Mg<sub>4</sub>ZnO<sub>6</sub>H<sub>2</sub> (P-3m1) by r²SCAN+rVV10 -> formation energy -2.36 eV/atom
VNaCs<sub>2</sub>O<sub>4</sub> (Cmc2<sub>1</sub>) by GGA-PBE -> cell volume per atom 21.9 Å^3/atom [experiment: VNaCs2O4 (P21/m): volume = 20.14 Å³/atom (diffraction)]